Q: What does LDA give for AsMg$_{3}$P (space group Pmm2) ((010) plane strained biaxially by -1.5%)?
A: The mean atomic volume is 22.1 Å^3/atom.

Task: estimate the TPSS result for MgNa$_{2}$Pb (space group P6$_{3}$/mmc).
Answer: formation energy per atom -0.14 eV/atom

Q: What does GLLB-SC give for B$_{8}$N$_{7}$P (space group Fmm2)?
A: The computed VBM–CBM gap is 3.81 eV.

Q: What does PET-MAD-S 1.6 (machine-learned potential) give for Ge$_{2}$PbSe$_{3}$ (space group P$\bar{3}$m1)?
A: The elastic constant C$_{44}$ is 48.07 GPa, the Poisson's ratio from the Hill-averaged bulk and shear moduli is 0.256, the polycrystalline longitudinal sound velocity is 3.865 km/s, the polycrystalline shear wave velocity is 2.215 km/s and the Debye characteristic temperature from elastic data is 251.3 K.

Task: estimate the PBE result for CuLiO (space group I4/mmm) (remark: doubtful).
Answer: electron band mass 0.66 m₀

Task: estimate the PBE0@PBE result for a sheet of MoTe2 (+4.8% uniaxial strain along a shortest lattice vector, other dimensions held).
Answer: computed VBM–CBM gap 2.17 eV

Task: estimate the PET-OMat-S (machine-learned potential) result for In3AlP3As (space group P3m1) (+0.75% uniaxial strain along [0001]).
Answer: E$_{strain}$ 0.509 meV per atom and uniaxial normal stress (compression negative) 0.842 GPa

Q: What does PBEsol give for Si (space group C2/m) (remark: without LO-TO splitting)?
A: The highest Γ-point phonon frequency is 533 cm-1.
Experimentally, Si (Fd-3m) has a highest zone-centre phonon of 523 cm⁻¹ (298 K, Raman scattering).

Q: What does r2SCAN give for zincblende MgTe?
A: The mean atomic volume is 33.8 Å^3/atom.
Experimentally, MgTe (P63mc) has a volume of 33.00 Å³/atom (diffraction).

Q: What does LDA give for h-BN (space group P63/mmc)?
A: The electron band mass is 0.50 m₀.

Task: estimate the PBE+D3(BJ) result for ordered Cd$_{0.5}$Hg$_{0.5}$Br$_{2}$ (space group P$\bar{4}$m2) (+2% equibiaxial strain in (001), other strain components zero) (remark: without LO-TO splitting).
Answer: highest Γ-point phonon frequency 181 cm-1

Task: estimate the LDA result for MgHgSe2 (space group P3m1).
Answer: mass per unit volume 5.930 g/cm^3, average nearest-neighbour interatomic distance 2.576 Å, length of lattice vector a 4.250 Å, unit-cell edge length c 6.852 Å and mean Hg-site bond distance (CN = 4) 2.627 Å